Computed values

| crystal | symmetry | functional | E_form [eV/atom] | experimental value |
|---|---|---|---|---|
| Sb4SiTe7 | No. 164 | r²SCAN+D4 | -0.06 | - |
| Zr5Os4 | I-43m | r2SCAN | -0.52 | - |
| Ba5Ru4O15 | R-3m | r2SCAN | -2.07 | - |
| SrHgS2 | R-3m | r2SCAN | -1.30 | - |
| Ba4Ni3O10 | No. 64 | r2SCAN | -2.02 | - |
| KBa2LaPd4 | P21/m | r2SCAN | -0.50 | - |
| MgSi4C4O | No. 156 | r²SCAN+rVV10 | -0.84 | - |
| Sm2Tc3Ga | No. 194 | PBEsol | -0.23 | - |
| La4Nb6O19 | I222 | r2SCAN | -3.22 | - |
| Bi2Ge3Te6 | C2/m | r²SCAN+D4 | -0.10 | Bi2Ge3Te6 (R-3m): formation enthalpy = -234 kJ/mol |
| AlHfF7 | P21/c | r2SCAN | -3.98 | - |
| NbO2 | No. 141 | r2SCAN | -2.72 | NbO2 (I41/a): formation enthalpy = -796.2 kJ/mol (298 K) |
| (COTe)(CO2)7 | No. 146 | r2SCAN | -1.20 | - |
| HgNb8P4Se8 | No. 187 | r²SCAN+rVV10 | -0.96 | - |
| Cu3ZnScTe4 | No. 215 | r²SCAN+rVV10 | -0.44 | - |
| BaZn3O4 | No. 11 | HSEsol | -1.82 | - |
| Fe4B3 | No. 71 | r2SCAN | 0.06 | - |
| Ta4MoC5 | No. 87 | r2SCAN | -0.53 | - |
| Al4CO4 | No. 9 | r2SCAN | -2.49 | Al4CO4 (Cmc21): formation enthalpy = -2303 kJ/mol (powder, 298.15 K, vapour pressure measurements) |
| Ti2S3 | No. 194 | r2SCAN | -1.55 | - |
| Ge2TeI2 | No. 166 | rev-vdW-DF2 | -0.23 | - |
| Rb6K12Tm6RhV11O48 | No. 157 | r2SCAN | -2.73 | - |
| K8Ta7MoO23N | No. 99 | r²SCANh | -2.76 | - |
| Mo2AuN | P-3m1 | r2SCAN | -0.20 | - |
| RbNaHo2O4 | No. 187 | r2SCAN | -3.03 | - |
| CaYSbTe | No. 123 | r2SCAN | -1.61 | - |
| KIrGe | P4/nmm | r²SCAN+rVV10 | -0.04 | - |
| TlSc8Se3S9 | Cm | r2SCAN | -2.02 | - |
| CaCu3 | No. 166 | r2SCAN | -0.10 | - |
| Na2Ti4O9 | No. 165 | r²SCAN+rVV10 | -2.98 | - |
| cubic perovskite SrFeO3 | No. 221 | r²SCAN+U | -2.24 | - |
| O3-LiCrO2 | - | r2SCAN | -2.44 | - |